Calculated properties

Mg₅SSeTe₃ [R3m, No. 160], +1.6% [0001] uniaxial strain
functional: PBEsol+D3(BJ)
cell volume per atom: 28.6 Å^3/atom

Na2AuF [R-3m]
functional: DFT-PBEsol
cell volume per atom: 15.9 Å^3/atom

Ti3V3MoW2Co3 [Imm2]
functional: DFT-PBEsol
cell volume per atom: 13.3 Å^3/atom

Nb₃Ti₅ [P4/mmm, No. 123]
functional: DFT-r2SCAN
cell volume per atom: 17.4 Å^3/atom

CB4Cl6O [R3m], at 4.5 GPa
functional: PET-OMat-S+D3(BJ) (machine-learned potential)
cell volume per atom: 17.1 Å^3/atom
experiment: CB4Cl6O (R3m) at ambient pressure: volume 22.69 Å³/atom (292 K, diffraction)

In₃Rh₂Ru [P4/mmm, No. 123]
functional: DFT-r2SCAN
cell volume per atom: 16.4 Å^3/atom

Co2NiPt3Cu6 [C2/m]
functional: SevenNet-0 (machine-learned potential)
cell volume per atom: 13.0 Å^3/atom

AgCuSr₂P₂ [P6̄m2, No. 187]
functional: DFT-r2SCAN
cell volume per atom: 22.1 Å^3/atom